Task: estimate the DFT (r2SCAN) result for PbVO2 (space group R-3m, No. 166) (-1% uniaxial deformation along [11-20]).
Answer: V/N 14.6 Å3/atom

Q: What does optB88-vdW give for TiRh3 (space group Pm-3m) (+1.5% uniaxial strain along [001])?
A: The V/N is 14.3 Å3/atom.
Experimentally, unstrained TiRh3 (Pm-3m) has a volume of 13.96 Å³/atom (diffraction).

Q: What does r2SCAN+D3(BJ) give for β-InSe (+2% uniaxial deformation along [1-100])?
A: The V/N is 30.0 Å3/atom.

Task: estimate the HSEsol result for spinel Ti2MgO4.
Answer: V/N 10.5 Å3/atom

Task: estimate the DFT (PBEsol) result for AuAlSrS3 (space group Cmcm, No. 63).
Answer: V/N 21.4 Å3/atom

Task: estimate the SevenNet-l3i5 (machine-learned potential) result for ZnCs2Cl2F3 (space group Cmmm, No. 65).
Answer: V/N 24.5 Å3/atom

Task: estimate the hybrid DFT (HSE06) result for ScGd3O (space group Pm-3m, No. 221) (under an applied pressure of 1.5 GPa) (remark: not the ground state).
Answer: V/N 24.2 Å3/atom

Q: What does DFT (r2SCAN) give for ordered In0.5Al0.5N (space group R-3m, No. 166) (under an applied pressure of 7.5 GPa)?
A: The V/N is 10.1 Å3/atom.